Computed values

| Crystal | Space group | System | Theory | Mean atomic volume [Å3/atom] | lab value |
|---|---|---|---|---|---|
| orthorhombic Cd1 Hg1 Se2 | Pmc2₁, no. 26 | - | DFT-PBEsol | 29 | - |
| monoclinic Cu1 S3 Si1 | C2/m, no. 12 | - | r²SCAN+rVV10 | 20 | - |
| tetragonal Au1 Ta1 | P4/mmm, no. 123 | 3 + 3 superlattice | DFT-PBEsol | 17 | - |
| cubic Ag3 F1 O4 Te1 | P4̄3m, no. 215 | - | DFT-HSE06 | 16 | - |
| cubic Al1 Nb1 Ru2 | Fm3̄m, no. 225 | -0.8% uniaxial strain along [001] | SevenNet-0 (machine-learned potential) | 15 | unstrained Al1 Nb1 Ru2 (Fm-3m): volume = 14.43 Å³/atom (diffraction) |
| tetragonal Bi1 N1 Y2 | P4/nmm, no. 129 | - | r²SCAN+SOC | 23 | - |
| triclinic As2 O1 S1 Se1 | P1, no. 1 | -1.6% biaxial strain in the (010) plane | HSE06+D3(BJ) | 20 | - |
| hexagonal In2 Mg6 Rh1 | P6̄2m, no. 189 | - | MS1 | 21 | - |
| α-PbO2-type GeO₂ | - | -0.75% biaxial strain in the (001) plane | rigid-ion Morse (force field) | 9 | unstrained GeO2 (P42/mnm): volume = 9.23 Å³/atom (diffraction) |
| monoclinic Ag2 Au3 Cu1 | C2/m, no. 12 | +1.5% uniaxial strain along [010] | DFT-PBEsol | 16 | - |
| rhombohedral Mg2 S1 Se4 Zn3 | R3m, no. 160 | - | r²SCAN+D3(BJ) | 23 | - |
| trigonal Ge2 Se5 Sn4 Te1 | P3m1, no. 156 | - | DFT-r2SCAN | 27 | - |
| monoclinic Ag2 Al2 Cu3 | C2/m, no. 12 | -1% uniaxial strain along [001] | PET-MAD-S 1.6 (machine-learned potential) | 14 | - |
| tetragonal Ir5 Ni1 | P4/mmm, no. 123 | - | OFR2 | 14 | - |
| orthorhombic Ca1 Ge6 Pt2 Sr1 | Amm2, no. 38 | - | DFT-r2SCAN | 20 | - |
| rhombohedral Ag1 Te2 Y1 | R3m, no. 160 | - | MS0 | 37 | - |
| Hf3NbN4 | Pmm2 | - | DFT-r2SCAN | 12 | - |
| Ba2TiSnO6 | Fm-3m | - | TPSS | 14 | - |
| hexagonal C2 In1 Mg1 Zr4 | P6̄m2, no. 187 | - | OFR2 | 18 | - |
| tetragonal As1 O4 Sb1 | I4₁md, no. 109 | - | DFT-PBEsol | 12 | As1 O4 Sb1 (P21/m): volume = 14.65 Å³/atom (diffraction) |
| Nb2CrZn | P4/mmm | - | DFT-r2SCAN | 15 | - |
| tetragonal Al1 B1 O4 Zn1 | I4̄, no. 82 | at 12 GPa | DFT-PBEsol | 9 | - |
| orthorhombic Ge7 Sn1 | Pmm2, no. 25 | - | DFT-HSE06 | 24 | - |
| tetragonal Al2 Ge1 Te1 | I4̄2d, no. 122 | - | PET-OMAD-S (machine-learned potential) | 27 | - |